First-principles data

Calculations on TaMoS$_4$ in P1, #1 with HSE06+D3(BJ) yield a calculated VBM–CBM gap of 0.00 eV.
With DFT (r2SCAN), we obtain for Cd4BeTe5 in R3m (+2% uniaxial strain along [0001]) (remark: without LO-TO splitting) a highest-frequency Γ mode without LO–TO splitting of 450 1/cm.
With hybrid DFT (HSE06), we obtain for NaAlHf$_2$O$_6$ in R3, #146 a heat of formation of -3.17 eV per atom.
Calculations on TaTi$_3$Si$_4$ in Pmm2, #25 with PET-OMat-S (machine-learned potential) yield a bulk modulus B of 145 GPa.
Calculations on In2Sn in P63/mmc with DFT (r2SCAN) yield a heat of formation of 0.07 eV per atom.
With mBEEF, we obtain for CdHf3N4 in Pm-3m a calculated VBM–CBM gap of 0.00 eV.
With DFT-PBEsol, we obtain for Sc$_2$ZrN$_2$ in Immm, #71 a room-temperature resistivity of 19.8 μΩ·cm.
With r2SCAN+D3(BJ)-ATM, we obtain for ordered Sr$_{0.5}$Ca$_{0.5}$AlSiO$_4$F in C2, #5 a volume of 11.0 Å3/atom.
Calculations on Pd8B3C in P422 (on the lattice of Co8B3C) with HISS yield a calculated VBM–CBM gap of 0.00 eV.
With M11, we obtain for SrO$_3$ in Aea2, #41 (shear strain of +3% between the [100] and [010] directions) a calculated VBM–CBM gap of 10.20 eV.
With DFT-PBEsol, we obtain for TaGeSe$_2$ in P$\bar{6}$m2, #187 a near-Fermi-level density of states (DOS, window half-width ≈ 0.2 eV) of 0.433 states/eV per atom, an average v$_F$ of 4.337 10⁵ m/s, a Voigt–Reuss–Hill shear modulus of 29.33 GPa, a VRH-averaged elastic modulus E of 77.59 GPa, an elastic constant C$_{11}$ of 142.1 GPa and an elastic constant C$_{12}$ of 38.87 GPa.
With hybrid DFT (HSE06), we obtain for wurtzite zinc oxide (+1.6% (11$\bar{2}$0) biaxial strain, out-of-plane dimension fixed) a calculated VBM–CBM gap of 2.23 eV. In experiments on unstrained ZnO (P63mc), the band gap is 3.3 eV (298 K).
With r2SCAN+D3(BJ), we obtain for Ba$_2$AsPS$_6$ in R3, #146 a volume of 26.0 Å3/atom.
With DFT (r2SCAN), we obtain for Ba3CaSe4 in P4/mmm a volume of 34.4 Å3/atom.
With DFT (r2SCAN), we obtain for NaSr2O6I in R-3 a heat of formation of -2.01 eV per atom.
Calculations on BaSr2Sb2 in P-3m1 with PBEsol+D3 yield a directional harmonic mean hole mass ⟨1/m$_h$*⟩⁻¹ of 0.229 m₀.
Calculations on RbNaS in F-43m with DFT (r2SCAN) yield a heat of formation of -1.13 eV per atom.
Calculations on BaCu2GeSe4 in I222 (-0.75% biaxial strain in the (001) plane) with DFT (r2SCAN) yield a calculated VBM–CBM gap of 0.38 eV. Measurements on unstrained BaCu2GeSe4 (P31) find a band gap of 1.91 eV (powder, optical).
With DFT-PBEsol, we obtain for NaAuS in Cmcm, #63 a directional harmonic mean hole mass ⟨1/m$_h$*⟩⁻¹ of 0.722 m₀, a Voigt–Reuss–Hill shear modulus of 8.05 GPa, a VRH-averaged elastic modulus E of 21.54 GPa, a Poisson's ratio (Voigt–Reuss–Hill average) of 0.339 and a polycrystalline P-wave velocity of 2.320 km/s.
With PET-OMAD-S (machine-learned potential), we obtain for TiMo$_2$AlN$_4$ in P3m1, #156 a volume of 11.5 Å3/atom.
With HSE12s, we obtain for Ti$_6$SiSn$_2$ in P$\bar{6}$2m, #189 a calculated VBM–CBM gap of 0.00 eV.
With DFT (LDA), we obtain for Ti$_2$ZnAl in I4/mmm, #139 a volume of 14.7 Å3/atom.
With DFT (LDA), we obtain for KAgTe in P-6m2 a volume of 29.5 Å3/atom.
With PET-OMat-S (machine-learned potential), we obtain for ordered Ga$_{0.25}$Al$_{0.75}$As$_{0.75}$Sb$_{0.25}$ in Cm, #8 a volume of 25.1 Å3/atom.
With r2SCAN-L, we obtain for Ag$_2$CdSnS$_2$Se$_2$ in Fmm2, #42 a calculated VBM–CBM gap of 0.20 eV.
Calculations on ordered Hg$_{0.25}$Mg$_{0.75}$S$_{0.5}$Se$_{0.5}$ in Pmm2, #25 with DFT (r2SCAN) yield a lowest q = 0 optical phonon frequency ν$_{opt}$ (minus sign if imaginary) of 29.03 1/cm.
With M06-2X, we obtain for rhombohedral Ca3SiO5 in R3m (-0.5% uniaxial strain along [0001]) a calculated direct gap E$_g$,dir of 7.058 eV.
Calculations on AgLaZnIn$_2$ in I$\bar{4}$m2, #119 with hybrid DFT (HSE06) yield a near-Fermi-level density of states (DOS, window half-width ≈ 0.2 eV) of 0.353 states/eV per atom.
Calculations on ordered Ga$_{0.6}$Al$_{0.4}$P$_{0.8}$Sb$_{0.2}$ in R3m, #160 with hybrid DFT (HSE06) yield a m$_e$* of 0.35 m₀.
Calculations on Zr$_2$MnCo$_6$Sn$_3$ in Immm, #71 with hybrid DFT (HSE06) (remark: doubtful) yield a heat of formation of -0.40 eV per atom.
Calculations on Ca$_2$AlTaO$_6$ in Fm$\bar{3}$m, #225 with DFT (LDA) yield a heat of formation of -3.57 eV per atom.
With r2SCAN+rVV10, we obtain for ZrMoNi$_2$Ge$_4$ in P4mm, #99 a magnetic moment per atom of 0.12 Bohr magnetons per atom.